Computed values

Formula, Symmetry, Case, experiment, Functional, Remark, Result
BiScAl2O6, I-42m, at 16 GPa, -, PET-OMAD-S+D3(BJ) (machine-learned potential), -, volume per atom 9 A^3/atom
Pb₃Zn, "I4/mmm, No. 139", -, -, MACE-MPA-0 (machine-learned potential), -, volume per atom 29 A^3/atom
ZrMn₂GeO₆, "R3, No. 146", -, -, rigid-ion Morse (force field), -, lowest optical phonon frequency at Γ (imaginary shown as negative) 124.6 cm^-1
In3GaN2As2, P3m1, -, -, MACE-MPA-0 (machine-learned potential), -, lowest optical phonon frequency at Γ (imaginary shown as negative) 46.56 cm^-1
InSbTe₃, "R3m, No. 160", +2% uniaxial deformation along [11-20], -, PBE+D3(BJ), doubtful, mean density of states in a window of roughly ±0.2 eV centred on E_F 0.172 states/eV per atom
BN, "P-6m2, No. 187", -, "BN (hexagonal, P63/mmc): band gap 6.4 eV (approximate)", MS2, -, calculated VBM–CBM gap 0.0 eV
ordered Si₀.₅Ge₀.₅, "Ama2, No. 40", -0.8% uniaxial deformation along [100], -, DFT-LDA, -, lowest optical phonon frequency at Γ (imaginary shown as negative) 71.48 cm^-1
Ti₄LaCa₂LiO₁₂, "I4/mmm, No. 139", -, -, PBE+U, doubtful, directionally averaged hole effective mass (harmonic mean) 2.012 m0
MgPd2In, Fm-3m, -, -, PET-OMat-S (machine-learned potential), -, lowest optical phonon frequency at Γ (imaginary shown as negative) 97.23 cm^-1
GaIn₂As₃, "P3m1, No. 156", -, -, PBE+D4, -, formation energy per atom -0.2 eV per atom
HfGe₂SiO₈, "P3, No. 143", "(0001) biaxial strain, ε = +2.4%", -, HSE06@PBE, -, calculated smallest direct gap 5.220 eV
NiRu, "R-3m, No. 166", "(0001) biaxial strain, ε = -1.6%", -, SCAN, -, mean density of states in a window of roughly ±0.2 eV centred on E_F 1.038 states/eV per atom; average Fermi velocity 4.388 10⁵ m/s
chalcopyrite InLiTe₂, "I-42d, No. 122", "(001) biaxial strain, ε = +4.5%", -, DFT (PBE), -, E_strained − E_unstrained 9.601 meV/atom; average in-plane stress (σ_xx + σ_yy)/2 (tensile > 0) 1.008 GPa
EuMg2Sb2, P-3m1, on the lattice of CaMg2Sb2, -, DFT (PBE), -, nearest-neighbor distance averaged over all atoms 2.945 Å; mean distance between the europium site and the 6 closest atoms 3.295 Å
rutile-type ZrO2, P42/mnm, -, ZrO2 (phase not stated): formation enthalpy -1097 kJ/mol (298 K), DFT (PBE), doubtful: it includes the strain energy of another functional's geometry, formation energy per atom -3.4 eV per atom
ZrSiC₂, "Cm, No. 8", -1% uniaxial deformation along [001], -, GLLB-SC, -, calculated smallest direct gap 0.729 eV
HfO₂, "Pca2₁, No. 29", -1.6% uniaxial deformation along [010], unstrained HfO2 (P21/c): volume 11.53 Å³/atom (diffraction), PET-MAD-S 1.6+D3(BJ) (machine-learned potential), -, volume per atom 11 A^3/atom
ZnAuMn₂, "P4/mmm, No. 123", +0.75% uniaxial deformation along [110], -, DFT (PBE), not the ground state, volume per atom 15 A^3/atom
MnNiAlSn, F-43m, -, -, DFT (PBE), -, magnetization M 0.9 μB per atom
ordered Sn₀.₅Si₄.₅C, "Cm, No. 8", -3% uniaxial deformation along [010], -, DFT (PBEsol), doubtful, E_strained − E_unstrained 6.951 meV/atom
hexagonal perovskite MgCsCl₃, -, "(0001) biaxial strain, ε = -3%", -, optB88-vdW, -, E_strained − E_unstrained 10.14 meV/atom; average in-plane stress (σ_xx + σ_yy)/2 (tensile > 0) -1.845 GPa
Ag₄CaAs₂, "R-3m, No. 166", -, -, MACE-MPA-0 (machine-learned potential), without LO-TO splitting, highest-frequency Γ mode without LO–TO splitting 147 cm^-1
ordered W₀.₅Mo₀.₅N, "P3m1, No. 156", -, -, PET-MAD-S 1.6 (machine-learned potential), -, elastic constant C44 168.2 GPa
beta-Sn₃N₄, -, -, -, PBE+D3(BJ), -, lowest optical phonon frequency at Γ (imaginary shown as negative) -92.83 cm^-1